Calculated properties

lanthanum rhodium phosphide (LaRhP) (P63/mmc, hexagonal) by DFT (PBEsol) (remark: without LO-TO splitting) → highest optical phonon frequency at Γ 329 1/cm
intermetallic Nb7Au (P4/mmm, tetragonal), pressure: 4 GPa by r2SCAN meta-GGA (remark: without LO-TO splitting) → highest optical phonon frequency at Γ 250 1/cm
MgZr3Ir2NiAl2 (Amm2, orthorhombic) by PET-OMat-S (machine-learned potential) (remark: without LO-TO splitting) → highest optical phonon frequency at Γ 310 1/cm
Cs4H4TeS3 (Cm, monoclinic) by MACE-MPA-0+D3(BJ) (machine-learned potential) (remark: without LO-TO splitting) → highest optical phonon frequency at Γ 4162 1/cm
pseudobrookite magnesium dititanate by r2SCAN meta-GGA (remark: without LO-TO splitting) → highest optical phonon frequency at Γ 790 1/cm; vs measured: highest zone-centre phonon 784 cm⁻¹ (at room temperature, by Raman spectroscopy, on a powder)
hcp iron (P63/mmc, hexagonal) by r2SCAN meta-GGA (remark: without LO-TO splitting) → highest optical phonon frequency at Γ 337 1/cm
Si13C (I-4m2, tetragonal), cell parameters taken from Ge13C by PET-OMat-S (machine-learned potential) (remark: without LO-TO splitting) → highest optical phonon frequency at Γ 492 1/cm
BaAgBiTe3 (P21/m) by DFT (PBEsol) (remark: without LO-TO splitting) → highest optical phonon frequency at Γ 127 1/cm
intermetallic CoPt2Al4 (R-3m, rhombohedral), (0001) plane strained biaxially by -1.2% by r2SCAN meta-GGA (remark: without LO-TO splitting) → highest optical phonon frequency at Γ 358 1/cm
ZrSi3C4 (Amm2) by r2SCAN meta-GGA (remark: without LO-TO splitting) → highest optical phonon frequency at Γ 849 1/cm
In4Ga2P3Bi3 (Pmm2, orthorhombic) by DFT (PBEsol) (remark: without LO-TO splitting) → highest optical phonon frequency at Γ 305 1/cm
SnPtS2Se2 (C2, monoclinic) by PET-OMAD-S (machine-learned potential) (remark: without LO-TO splitting) → highest optical phonon frequency at Γ 334 1/cm
intermetallic TiRu4Al3 (I4/mmm, tetragonal) by r2SCAN meta-GGA (remark: without LO-TO splitting) → highest optical phonon frequency at Γ 353 1/cm
intermetallic MgWRh2 (P4/mmm, tetragonal), biaxially strained by +4.5% in the (100) plane, cell otherwise fixed by DFT (PBEsol) (remark: without LO-TO splitting) → highest optical phonon frequency at Γ 214 1/cm
TlHI2 (C2/c, monoclinic) by r²SCAN+rVV10 (remark: without LO-TO splitting) → highest optical phonon frequency at Γ 751 1/cm
intermetallic Pd2Pt2Al (C2/m, monoclinic) by EAM (force field) (remark: without LO-TO splitting) → highest optical phonon frequency at Γ 292 1/cm
scandium niobate (Pnc2, orthorhombic) by HSE06 hybrid DFT (remark: without LO-TO splitting) → highest optical phonon frequency at Γ 863 1/cm
BaAg2SnS2Se2 (C2, monoclinic) by PET-OMAD-S (machine-learned potential) (remark: without LO-TO splitting) → highest optical phonon frequency at Γ 325 1/cm
In2GaTe3 (P-3m1) by PET-MAD-S 1.6 (machine-learned potential) (remark: without LO-TO splitting) → highest optical phonon frequency at Γ 125 1/cm
hafnium gold boride (Hf2AuB2) (Cmmm, orthorhombic) by DFT (PBEsol) (remark: without LO-TO splitting) → highest optical phonon frequency at Γ 882 1/cm
intermetallic Rh4GaAlSn2 (Pmmm, orthorhombic) by HSE06 hybrid DFT (remark: without LO-TO splitting) → highest optical phonon frequency at Γ 282 1/cm
intermetallic Zr4CuZn (P4/mmm, tetragonal) by MACE-MPA-0 (machine-learned potential) (remark: without LO-TO splitting) → highest optical phonon frequency at Γ 180 1/cm
intermetallic Ta2Pd (I4/mmm, tetragonal) by HSE06 hybrid DFT (remark: without LO-TO splitting) → highest optical phonon frequency at Γ 172 1/cm
cesium magnesium phosphide (CsMg4P3) (P4/mmm, tetragonal) by MACE-MPA-0 (machine-learned potential) (remark: without LO-TO splitting) → highest optical phonon frequency at Γ 334 1/cm
tantalum telluride (Ta3Te) (Pm-3n, cubic) by SevenNet-l3i5 (machine-learned potential) (remark: without LO-TO splitting) → highest optical phonon frequency at Γ 196 1/cm
sodium scandium bismuth oxide (NaScBi2O6) (R3, rhombohedral), (0001) plane strained biaxially by +1.5% by r2SCAN meta-GGA (remark: without LO-TO splitting) → highest optical phonon frequency at Γ 550 1/cm
zinc-blende beryllium selenide, (001) plane strained biaxially by +1.5% by r2SCAN meta-GGA (remark: without LO-TO splitting) → highest optical phonon frequency at Γ 483 1/cm; vs measured: BeSe (F-43m): highest zone-centre phonon 501 cm⁻¹ (film, Raman scattering)
calcium tin lead telluride (Ca3Sn2PbTe6) (C2/m, monoclinic), biaxially strained by +1% in the (001) plane, cell otherwise fixed by PET-OMAD-S (machine-learned potential) (remark: without LO-TO splitting) → highest optical phonon frequency at Γ 160 1/cm
francium silver gallium fluoride (Fr2AgGaF6) (Fm-3m, cubic), biaxially strained by +1.5% in the (111) plane, cell otherwise fixed by HSE06 hybrid DFT (remark: without LO-TO splitting) → highest optical phonon frequency at Γ 488 1/cm
Ta2Nb7 (C2/m), +2% biaxial strain in the (100) plane by PET-MAD-S 1.6 (machine-learned potential) (remark: without LO-TO splitting) → highest optical phonon frequency at Γ 173 1/cm
BaScZn4 (Pmmm) by HSE06 hybrid DFT (remark: without LO-TO splitting) → highest optical phonon frequency at Γ 206 1/cm
tetragonal barium tungstate by r2SCAN meta-GGA (remark: without LO-TO splitting) → highest optical phonon frequency at Γ 938 1/cm; vs measured: highest zone-centre phonon 926 cm⁻¹ (scheelite, single crystal, 300 K, Raman scattering)